PBE+U run on K3Fe2O4 (Fdd2) finished: volume = 16.8 Å³/atom [measured: K3Fe2O4 (Fddd): volume = 16.22 Å³/atom (diffraction)]
PBEsol run on Ga3Sn (Cm) finished: lattice constant a = 7.612 Å, lattice constant b = 5.101 Å, lattice constant c = 4.477 Å, density = 6.265 g/cm³, mean distance to the nearest neighbour = 2.547 Å, β of the conventional cell = 91.15 °